r²SCAN run on tetragonal CuIr₄ (I4/m) finished: calculated E_g = 0.0 eV
HSE06 run on pyrochlore Lu2V2O7 (Fd-3m), at 4 GPa finished: highest spin moment of any atom = 0.998 Bohr magnetons [lab value: Lu2V2O7 (Fd-3m) at ambient pressure: ordered moment 0.97 μB (powder, for V, 5 K, SQUID saturation moment per V)]
MACE-MPA-0+D3(BJ) (machine-learned potential) run on rhombohedral NiSrH₆ (R3̄m) finished: minimum optical phonon frequency ω_min at the Γ point (imaginary modes negative) = 95.93 1/cm
MGGAC run on Rh2Ni (P-3m1) finished: net spin moment = 0.3 μ_B/atom
SevenNet-0 (machine-learned potential) run on hexagonal ZnAg₄Sr (P6̄m2) (remark: without LO-TO splitting) finished: highest-frequency Γ mode without LO–TO splitting = 166 1/cm
PBEsol run on orthorhombic Cu₅Ag₂Ni (Pmmm) finished: N(E) within ~0.2 eV of E_F = 0.362 states/eV per atom
r2SCAN+D3(BJ) run on monoclinic KrF₃ (P2₁/c) finished: minimum optical phonon frequency ω_min at the Γ point (imaginary modes negative) = 33.06 1/cm
optB88-vdW run on triclinic C₄H₄O₂ (P1̄) (remark: doubtful) finished: hole eff. mass (directional harmonic avg.) = 3.426 m₀
PBEsol run on orthorhombic Ag₄TiMg (Cmmm) finished: bulk modulus B = 111 GPa
PBEsol run on orthorhombic InMgCl₅ (Immm) finished: minimum optical phonon frequency ω_min at the Γ point (imaginary modes negative) = -97.40 1/cm
HSE06 run on orthorhombic Mg₃TeSe₂ (Immm), -1% (010) biaxial strain finished: calculated E_g = 1.5 eV
PBEsol run on monoclinic Cu₅Ag₃ (P2/m), +3% (001) biaxial strain finished: average volume per atom = 14 Å³/atom
PBEsol run on monoclinic Au₉CoAg₂ (C2/m) finished: average volume per atom = 16 Å³/atom
SevenNet-0+D3(BJ) (machine-learned potential) run on tetragonal Li₂SrS₂ (I4₁/amd) finished: average volume per atom = 22 Å³/atom
PET-OMat-S (machine-learned potential) run on rhombohedral FeMnLu₃Sb₃O₁₄ (R3̄m) (remark: not the ground state) finished: bulk modulus B = 161 GPa
SCAN0 run on tetragonal GaNaS₂ (I4̄2d) finished: calculated E_g = 4.8 eV
PBEsol run on half-Heusler PbPtHf finished: bulk modulus B = 141 GPa
r2SCAN+SOC run on orthorhombic GaRhZr (Pnma) finished: E_form = -0.9 eV/atom
M06 run on Li2HgGeTe2S2 (C2) finished: calculated E_g = 2.6 eV
PBEsol run on tetragonal FeLaBaO₄ (I4mm) (remark: doubtful) finished: average volume per atom = 14 Å³/atom
MVS run on orthorhombic Ir₅CrSc₆ (Immm), P = 3 GPa finished: net spin moment = 0.3 μ_B/atom
OFR2 run on tetragonal manganese aluminum (MnAl) (P4/mmm), uniaxial [110] strain of -1.5% finished: net spin moment = 1.2 μ_B/atom
r²SCAN run on trigonal Cu₂LaMgSb₂ (P3̄m1) finished: E_form = -0.6 eV/atom
PBEsol run on cubic Ir₄CrV₃Zr₈ (Pm3̄m) finished: E_form = -0.4 eV/atom
MACE-MPA-0 (machine-learned potential) run on Zr2NiSbP (P63/mmc), +2.4% biaxial strain in the (0001) plane finished: average volume per atom = 19 Å³/atom
HSE06 run on rhombohedral Cd₆BeTe₇ (R3) finished: conduction-band effective mass = 0.11 m₀
MACE-MPA-0 (machine-learned potential) run on ScNbMnFe (P4/nmm) finished: energy per atom referenced to the F4̄3m atomic arrangement = 3.534 meV atom⁻¹
rVV10 run on Li7BiO6 (R3) finished: conduction-band effective mass = 0.72 m₀
r²SCAN run on rhombohedral Mg₄PbSSe₄ (R3m) finished: conduction-band effective mass = 0.44 m₀
PBEsol run on cubic AgPt₄La (F4̄3m) finished: average volume per atom = 18 Å³/atom
MACE-MPA-0 (machine-learned potential) run on monoclinic Li₅PO₅ (C2/m) finished: E_form = -2.1 eV/atom
MS1 run on TaNbWMo (F-43m), +2.25% uniaxial strain along [001], other dimensions held finished: N(E) within ~0.2 eV of E_F = 0.628 states/eV per atom, Fermi velocity averaged over the Fermi surface = 7.544 10⁵ m/s, strain energy = 8.809 meV atom⁻¹, uniaxial stress (+ tensile, − compressive) = 7.983 GPa